DFT results

[r2SCAN] ZrS in I41md: atomic volume = 17.9 A^3/atom; vs experiment: ZrS (P4/nmm): volume 19.88 Å³/atom (diffraction)
[r2SCAN] Ca2La3Ni2 in C2/m: ε′(633 nm) = -5.6, ε″(633 nm) = 15
[r2SCAN] Y2Ni3AgSn4 in P-4m2: orbital-resolved DOS at EF for Y 4d (eV⁻¹ per Y atom) = 0.58, orbital-resolved DOS at EF for Ni 3d (eV⁻¹ per Ni atom) = 0.47, orbital-resolved DOS at EF for Ag 4d (eV⁻¹ per Ag atom) = 0.066, orbital-resolved DOS at EF for Sn 5s (eV⁻¹ per Sn atom) = 0.034, orbital-resolved DOS at EF for Sn 5p (eV⁻¹ per Sn atom) = 0.28
[r²SCAN+U] CoV3(PO4)4 in P1: electron effective mass m* = 5.50 m0
[r2SCAN] Mg3TiIr4 in P4/mmm (remark: metallic, and in good metals electrons carry most of the heat): electronic thermal conductivity κe at 300 K estimated using the Wiedemann-Franz law = 150 W/mK, K/G = 1.92, longitudinal wave speed cL = 4.94 km s⁻¹, sound velocity vT (shear mode) = 2.74 km s⁻¹, vm = 3.05 km s⁻¹, Debye temperature TD = 371 K, minimal lattice thermal conductivity (k_min) = 0.97 W/mK
[r²SCAN+rVV10] Tl3MnHf2Se6 in C2/m: orbital-resolved DOS at EF for Tl 6s (eV⁻¹ per Tl atom) = 0.027, orbital-resolved DOS at EF for Tl 6p (eV⁻¹ per Tl atom) = 0.67, orbital-resolved DOS at EF for Mn 3d (eV⁻¹ per Mn atom) = 0.14, orbital-resolved DOS at EF for Hf 5d (eV⁻¹ per Hf atom) = 0.38, orbital-resolved DOS at EF for Se 4p (eV⁻¹ per Se atom) = 0.058
[r2SCAN] ordered AgMg0.5Hg0.5Cl3 in R3: hull distance = 41 meV atom⁻¹, E_coh = 2.67 eV/atom, ρ_calc = 4.67 g cm⁻³, formation energy per atom including spin-orbit coupling = -1.099 eV/atom
[r²SCAN shifted to the HSE06 gap] GaCrS3 in C2/c: calculated absorption threshold measured from the band-gap energy = 0.22 eV, direct absorption edge (α = 10 μm⁻¹) = 2.62 eV, direct absorption coefficient at 589 nm = 0.29 per μm, ideal solar cell efficiency η (thickness L = 0.5 μm, direct absorption) = 17.5 %
[r2SCAN] La3Au4Ge4 in C2/m: nearest-neighbour Ge–Ge distance = 2.51 Å, minimum Au–Ge interatomic distance = 2.52 Å, minimum La–Au interatomic distance = 3.26 Å, minimum La–Ge interatomic distance = 3.29 Å
[r2SCAN] YMn6Ga6 in Imm2: Ga 4p electron count per atom (filled states) = 2.4, centre of gravity of the occupied Ga 4p states with respect to the Fermi energy = -3.22 eV
[r²SCAN+rVV10] Ba2CaP2 in P21/c: Ba 5p electron count per atom (filled states) = 6.0, Ba 5p-band center vs. VBM (occupied states) = -12.92 eV, P 3p electron count per atom (filled states) = 5.0, P 3p-band center vs. VBM (occupied states) = -0.74 eV
[r2SCAN] Ta5GeB2 in I4/mcm: average atomic basin volume of tantalum from Bader analysis = 14.6 Å3, average atomic basin volume of germanium from Bader analysis = 18.0 Å3, average atomic basin volume of boron from Bader analysis = 11.1 Å3
[r²SCAN+rVV10 shifted to the HSE06 gap] C18H16BrNO4 in P21: direct absorption edge (α = 1 μm⁻¹) = 4.56 eV, calculated absorption threshold measured from the band-gap energy = 0.00 eV, direct absorption edge (α = 10 μm⁻¹) = 4.56 eV, direct absorption coefficient at 589 nm = 0.00 per μm, ideal solar cell efficiency η (thickness L = 0.5 μm, direct absorption) = 0.0 %
[r2SCAN] NbV5Cr6 in Immm: orbital-resolved DOS at EF for Nb 4d (eV⁻¹ per Nb atom) = 0.70, orbital-resolved DOS at EF for V 3d (eV⁻¹ per V atom) = 0.96, orbital-resolved DOS at EF for Cr 3d (eV⁻¹ per Cr atom) = 0.73
[r²SCAN+rVV10] CH7ClCuN2O6 in Pnma: minimum N–H interatomic distance = 1.02 Å, minimum C–H interatomic distance = 1.10 Å, minimum C–O interatomic distance = 1.26 Å, minimum O–Cl interatomic distance = 1.44 Å, minimum Cu–N interatomic distance = 1.97 Å
[r²SCAN+rVV10] Ca4SbAs2 in I-42d: interband imaginary permittivity ε″ at 0.5 eV = 43, interband imaginary permittivity ε″ at 0.75 eV = 13, interband imaginary permittivity ε″ at 1 eV = 5.7, interband imaginary permittivity ε″ at 1.25 eV = 4.9, interband imaginary permittivity ε″ at 1.5 eV = 1.9, interband imaginary permittivity ε″ at 2 eV = 0.30